Simulation summary

PBE predicts that Mn1 Sn1 Ti2 (Fm-3m, #225) (remark: doubtful; without LO-TO splitting) has a top zone-centre optical mode of 251 cm^-1.
GFN1-xTB (tight binding) predicts that Mo1 Nb1 S6 W1 (Cm, #8) (+2% equibiaxial strain in (100)) has a mean atomic volume of 16.9 Å³ per atom.
PBEsol predicts that Bi1 Li2 Nb1 O6 (R3, #146) (-1% equibiaxial strain in (0001)) (remark: doubtful) has a hole effective mass (harmonic mean over directions) of 2.545 m_0.
PBE predicts that Co1 Ni1 Sb6 (C2/m, #12) has a distance from antimony to the closest atom in its first coordination shell of 2.539 Å and a longest Sb bond length in the first coordination shell of 2.589 Å.
SevenNet-0 (machine-learned potential) gives ordered W0.5Mo0.5O3 (Pc, #7) ([001]–[010] shear strain: +3.6%) an elastic strain energy of 1.956 meV/atom and a stress in shear of 1.367 GPa.
PBEsol predicts that O3 Sn1 Zn1 (R32, #155) (at a pressure of 7.5 GPa) has a static dielectric constant of 13.1.
PBE+D3(BJ) predicts that orthorhombic CsPbBr3 (Pnma, #62) (remark: doubtful: it includes the strain energy of another functional's geometry) has a formation enthalpy of -1.53 eV per atom.
GLLB-SC gives In1 N3 Sc2 (I4/mmm, #139) (uniaxial [110] strain of +0.75%) a computed minimum direct band gap of 2.078 eV.
PBEsol gives Se2 Sn1 (P42/mnm, #136) a lowest optical-branch frequency at the BZ center (negative for an imaginary mode) of -78.34 cm^-1.
optB88-vdW gives AuCu3-type LuGa3 a mean atomic volume of 18.7 Å³ per atom. In experiments on it, the volume is 18.11 Å³/atom (diffraction).
PBEsol gives ordered W0.5Mo0.5N (Pmm2, #25) (+1.5% equibiaxial strain in (010)) (remark: doubtful: it includes the strain energy of another functional's geometry) an elastic strain energy of 21.26 meV/atom.
PBEsol gives Ag1 Cl6 K2 Sb1 (Fm-3m, #225) a mean atomic volume of 28.7 Å³ per atom.
PBE predicts that delta′-NbN (P63/mmc, #194) (-0.8% equibiaxial strain in (0001)) has a length of lattice vector a of 2.958 Å, a unit cell dimension c of 5.589 Å, a mass per unit volume of 8.382 g/cm3, a mean distance to the closest neighbouring atom of 2.207 Å, a distance from niobium to the closest atom in its first coordination shell of 2.207 Å and a longest Nb bond length in the first coordination shell of 2.207 Å. When unstrained NbN (fcc, Fm-3m) is measured, the density is 8.41 g/cm³ (from lattice parameter). When unstrained NbN (hexagonal, P63/mmc) is measured, a = 2.968, c = 5.548 Å.
MACE-MPA-0+D3(BJ) (machine-learned potential) gives cubic perovskite PbZrO3 a ΔE relative to Amm2 of 44.69 meV/atom.
PBE predicts that C54-TiSi2 (+3% equibiaxial strain in (010)) has a length of lattice vector a of 4.952 Å, a lattice parameter b of 8.232 Å, a unit cell dimension c of 8.816 Å, a mass per unit volume of 3.846 g/cm3, a mean distance to the closest neighbouring atom of 2.611 Å and a distance from titanium to the closest atom in its first coordination shell of 2.628 Å. Experimentally, TiSi2 (Fddd) has a = 4.8, b = 8.27, c = 8.55 Å (quoted from Rosenkranz and Frommeyer, on the paper's own axes). Experimentally, unstrained TiSi2 (Fddd) has a density of 4.07 g/cm³.
PBE predicts that t-Te has a mean atomic volume of 35.0 Å³ per atom. As measured, Te (P3121) has a volume of 33.94 Å³/atom (diffraction).
EAM (force field) gives Co3 Fe2 Pt3 (P-4m2, #115) (under uniaxial strain of +2.4% in the [001] direction, other dimensions fixed) an elastic strain energy of 5.121 meV/atom and a uniaxial stress σ (positive in tension) of 5.538 GPa.
PBE predicts that SiSn (R3m) (remark: doubtful: the gap is so narrow that the bands may be inverted) has a hole effective mass (harmonic mean over directions) of 0.066 m_0.
LDA gives purple plague (AuAl2) a density of electronic states g(E) within roughly 0.2 eV on either side of the Fermi level of 0.302 states/eV per atom and an average Fermi velocity of 10.95 10⁵ m/s.
PBEsol+D3 gives Se1 Te2 Zn3 (P3m1, #156) a formation enthalpy of -0.30 eV per atom.
PBEsol gives Co3 Pt1 (Pm-3m, #221) (at a pressure of 20 GPa) a length of lattice vector a of 3.520 Å, a mass per unit volume of 14.16 g/cm3, a mean distance to the closest neighbouring atom of 2.489 Å, a distance from platinum to the closest atom in its first coordination shell of 2.489 Å, a longest Pt bond length in the first coordination shell of 2.489 Å and a ΔV/V0 of -6.858 %. Measurements on Co3 Pt1 (Pm-3m) at ambient pressure find a = 3.664 Å.
r2SCAN+rVV10 gives Cl3 Si1 (C2/m, #12) ([010]–[100] shear strain: +2.25%) a computed electronic band gap of 5.37 eV.
PBEsol predicts that fcc Rh has a mass per unit volume of 12.66 g/cm3, a mean distance to the closest neighbouring atom of 2.672 Å, a length of lattice vector a of 3.779 Å and a mean Rh-site bond distance (CN = 12) of 2.672 Å. Experiment gives Rh (Fm-3m) a density of 12500 kg/m³ (293 K) and a = 3.803 Å (fcc, 293 K).
PBEsol0 predicts that Bi2 Hf1 Ni1 O6 (R3, #146) has a largest atomic spin magnetic moment of 1.720 μ_B.